r2SCAN predicts that the (110) CaReO4 surface in Cmcm, No. 63 has an E_vac − EF of 4.3 eV.
r2SCAN+rVV10 predicts that LiMg2AlTe4 in I-42m, No. 121 has a calculated energy band gap of 2.9 eV.
r2SCAN predicts that the (102) surface of Mg2HgCdS4 in I-42m (remark: on (102), next to Cd and S) has a r2SCAN activation energy for dissociation of adsorbed H2 of 1.20 eV, a r2SCAN E_act for surface dissociation of H2 (gas-phase initial state) of 1.06 eV, a H2 dissociated-state energy with the fragments next to each other (r2SCAN meta-GGA) of 0.73 eV and a r²SCAN transition state energy for dissociative chemisorption of H2 of 1.06 eV.
r2SCAN predicts that LiGaS2 in I-42d, No. 122 has a ΔHf of -1.2 eV per atom.
r2SCAN predicts that the (010) Co2SiP surface in P21/c, No. 14 (spin-restricted) has a γ_surf of 2.2 J/m².
r2SCAN+rVV10 predicts that Zr4Ni4Sn3Sb in P-43m has a net spin moment of 0.0 μ_B/atom.
When Cu2NiSn (Fm-3m) is measured, the volume is 13.26 Å³/atom (diffraction). HSE06 predicts that Cu2NiSn in F-43m has a cell volume per atom of 14 Å³ per atom.
r2SCAN predicts that the (311) FeRuAl4 surface in F222, No. 22 has a γ_surf of 1.8 J/m².
HSE06 predicts that SrSi4O9 in P321, No. 150 has a minimum vertical separation between the two lowest conduction bands near the CBM (HSE06, up to 5 eV) of 0.76 eV.
r2SCAN predicts that ordered Zr0.125Ti0.875O2 in C2/m, No. 12 has a calculated energy band gap of 2.6 eV.
r2SCAN gives KSr2Ir6Si6 in Fmmm, No. 69 a shear modulus G of 82 GPa and an elastic modulus (E) of 191 GPa.
r2SCAN+rVV10 gives Bi2SeS2 in R-3m a net spin moment of 0.0 μ_B/atom.